formula & symmetry & case & theory & remark & result & lab value \\
\hline
Cl4Cs2I2Pd & I4/mmm & (1 0 0) facet, t_film = 8.0 Å & HSE & - & electron affinity 4.2 eV & - \\
tetragonal hafnium titanium oxide Hf$_2$TiO$_6$ & P4$_2$/mnm & - & LDA & - & hole mass (harmonic mean over directions) 2.086 m_e & - \\
α-WO$_3$ & P4/nmm & - & PBEsol+SOC & - & calculated widest gap near the Fermi level 0.456 eV; calculated gap between filled and empty levels 0.456 eV & WO3 (P21/c): band gap 2.7 eV \\
Ta2VPd9 & P4/mmm & neutral Pd vacancy (site 3 of 4), 24-atom cell, from the pure elements & GGA-PBEsol & not the ground state & formation energy 2.4 eV & - \\
trigonal Ca-Pd-Sn compound Ca$_2$Pd$_6$Sn & P$\bar{3}$ & neutral oxygen at an interstitial site ($\mathrm{O_{i}}$), 27-atom supercell, referenced to the pure elements & GGA-PBEsol & - & formation energy -1.5 eV & - \\
Heusler TaRu$_2$Al & Fm$\bar{3}$m & - & GGA-PBEsol & - & volume 14 Å³ per atom & - \\
zinc-blende LiCl & - & - & GGA-PBEsol & - & volume 20 Å³ per atom & LiCl (Fm-3m): volume 17.00 Å³/atom (diffraction) \\
tetragonal Ir-Pt-Sn compound IrPtSn$_4$(1 0 1) surface & P4/mmm & 14.8 Å thick film & SCAN+rVV10 & - & work function 4.5 eV & - \\
tetragonal iron sulfide Fe$_3$S(1 0 0) surface & I$\bar{4}$ & 8.9 Å thick film & GGA-PBEsol & - & density of states within about 0.2 eV of the Fermi level 0.892 states/eV per atom; spin polarisation near the Fermi level -22.44 %; largest spin moment on one atom 2.543 μB & - \\
rhombohedral La-Ir-Pd-Al compound LaIr$_2$PdAl$_4$(10$\bar{1}$0) surface & R$\bar{3}$m & 6.1 Å thick film & GGA-PBEsol & - & surface energy 1.7 J/m² & - \\
HfZr3Sn2N2 & P3m1 & neutral Zr-on-Hf antisite, 32-atom cell, from the pure elements & TPSS & doubtful: it includes the strain energy of another functional's geometry & formation energy -0.2 eV & - \\
orthorhombic molybdenum cobalt germanide MoCoGe(0 0 1) surface & Pnma & 13.9 Å thick film & HSE & doubtful: it includes the strain energy of another functional's geometry & surface energy 2.4 J/m² & - \\
rhombohedral cadmium bismuth oxide CdBiO$_3$ & R3 & - & SevenNet-l3i5 (machine-learned potential) & - & volume 15 Å³ per atom & - \\
rhombohedral B$_4$PAs$_2$Sb & R3m & silicon incorporated on the boron sublattice (SiB) (next to 4 As), site fraction 1/16 & BEEF-vdW & - & substitution energy 1.8 eV & - \\
orthorhombic lead tin sulfide Pb$_2$SnS$_3$(0 0 1) surface & Immm & 12.4 Å thick film & LDA & - & ionization energy 4.3 eV & - \\
cubic Mg-Zr-Co compound MgZrCo$_4$ & F$\bar{4}$3m & neutral cobalt vacancy (VCo), 24-atom supercell, referenced to the pure elements & GGA-PBEsol & - & formation energy 1.9 eV & - \\
monoclinic Nb$_2$O$_2$F$_3$(0 0 1) surface & C2/c & 10.7 Å thick film & HSE & - & ionization energy 4.4 eV & - \\
orthorhombic lead tin telluride Pb$_3$SnTe$_4$ & Cmmm & neutral lead vacancy (VPb) (site 2 of 2), 32-atom supercell, referenced to the pure elements & r²SCAN+rVV10 & - & formation energy 1.8 eV & - \\
tetragonal strontium copper germanide SrCuGe & I4$_1$md & - & r²SCAN+D3(BJ)-ATM & - & density of states within about 0.2 eV of the Fermi level 0.435 states/eV per atom & - \\
Na2HgF4 & C2/m & (001) surface, 15.3 Å film & r²SCAN & - & electron affinity 3.9 eV & - \\
monoclinic Ge$_4$SeTe$_3$ & P2/c & - & GGA-PBEsol & doubtful: the gap is so narrow that the bands may be inverted & electron effective mass 0.05 electron masses & - \\
orthorhombic tungsten molybdenum germanide WMo$_2$Ge$_6$(0 1 0) surface & Immm & 16.4 Å thick film & HSE & - & calculated band gap 0.0 eV & - \\
SrMgGe & Pnma & (100) surface, 11.6 Å film & SCAN & - & work function 4.2 eV & - \\
cubic Cr-Ir compound CrIr$_3$ & Pm$\bar{3}$m & - & GGA-PBEsol & - & formation energy -0.2 eV per atom & - \\